{"formula": "KTl2OsBr8", "sg": "P2/m, monoclinic", "xc": "r2SCAN+rVV10", "theoretical direct band gap [eV]": 0.13, "theoretical SOC-corrected band gap [eV]": 0.00}
{"formula": "BaTeO3", "sg": "P21/c, monoclinic", "xc": "HSE06", "theoretical direct band gap [eV]": 5.08, "theoretical SOC-corrected band gap [eV]": 5.06, "theoretical lowest direct bandgap including spin-orbit interaction [eV]": 5.06, "expt.": "smallest direct gap = 4.3 eV (powder, diffuse reflectance), band gap = 4.2 eV (powder, diffuse reflectance)"}
{"formula": "C6H6N6S", "sg": "P21/c", "xc": "r2SCAN+rVV10", "theoretical direct band gap [eV]": 3.84}
{"formula": "BaIn4Se7", "sg": "Pmn21, orthorhombic", "xc": "r2SCAN+rVV10", "theoretical direct band gap [eV]": 1.67}